Calculated properties

crystal & space group & system & observed & theory & remark & result \\
\hline
In2Ag3Sn2 & C2/m, #12 & +2.25% shear strain between [100] and [010] & - & DFT (LDA) & - & near-Fermi-level density of states (DOS, window half-width ≈ 0.2 eV) 0.347 states/eV per atom \\
Ga5AlN6 & P31m, #157 & - & - & DFT-PBE & - & effective mass of electrons 0.19 m_0 \\
PbHgTe2 & R-3m, #166 & at 2 GPa & - & PET-OMat-S (machine-learned potential) & - & mean atomic volume 30.8 Å³/atom \\
copper tungsten sulfide & - & nanosheet, +1% biaxial strain in its plane & - & PET-OMat-S (machine-learned potential) & without LO-TO splitting & highest Γ-point phonon frequency 442 1/cm \\
matlockite PbFCl & - & - & density = 7.12 g/cm³ (matlockite, specific gravity), a = 4.11, c = 7.246 Å & DFT-r2SCAN & - & ρ_calc 7.105 g/cm^3; mean nearest-neighbour distance 2.720 Å; length of lattice vector a 4.107 Å; c 7.251 Å; average Pb-site bond length (4 nearest neighbors) 2.535 Å \\
GeSb2Se2Te2 & Imm2, #44 & - & - & DFT-PBE & - & length of lattice vector a 5.832 Å; b 6.063 Å; c 12.12 Å; ρ_calc 5.654 g/cm^3; mean nearest-neighbour distance 2.722 Å \\
cubic rubidium lead tribromide & Pm-3m, #221 & - & - & DFT-r2SCAN & - & ρ_calc 4.245 g/cm^3; mean nearest-neighbour distance 3.209 Å; length of lattice vector a 5.927 Å; average Rb-site bond length (12 nearest neighbors) 4.191 Å \\
PdCoOS & R3m, #160 & - & - & DFT-PBE & - & enthalpy of formation -0.50 eV/atom \\
HgZn3S3Se & P3m1, #156 & - & - & PET-OMat-S (machine-learned potential) & - & lowest optical-branch frequency at the BZ center (negative for an imaginary mode) 27.20 1/cm \\
cubic lanthanum scandate & - & - & LaScO3 (Pnma): volume = 13.31 Å³/atom (diffraction) & DFT-PBEsol & - & mean atomic volume 13.0 Å³/atom \\
wurtzite aluminum nitride & - & -0.8% uniaxial strain along [0001] & - & DFT (LDA) & - & lowest optical-branch frequency at the BZ center (negative for an imaginary mode) 241.3 1/cm \\
GeSi3O8 & C2, #5 & -1% uniaxial strain along [010] & - & RPBE & - & theoretical smallest direct gap 4.498 eV \\
HfZr3N4 & R-3m, #166 & - & - & DFT-PBEsol & - & enthalpy of formation -1.98 eV/atom \\
YAlN2 & R-3m, #166 & - & - & rev-vdW-DF2 & - & enthalpy of formation -1.49 eV/atom \\
TiFeCoNi & P4mm, #99 & - & - & WC & - & near-Fermi-level density of states (DOS, window half-width ≈ 0.2 eV) 0.897 states/eV per atom; mean Fermi speed 1.922 10⁵ m/s; spin polarization near the Fermi level -56.41 %; maximum spin magnetic moment on a single atom 2.064 μ_B \\
orthorhombic TiNiSi & - & -1.5% biaxial strain in the (010) plane & - & DFT (LDA) & - & near-Fermi-level density of states (DOS, window half-width ≈ 0.4 eV) 0.547 states/eV per atom \\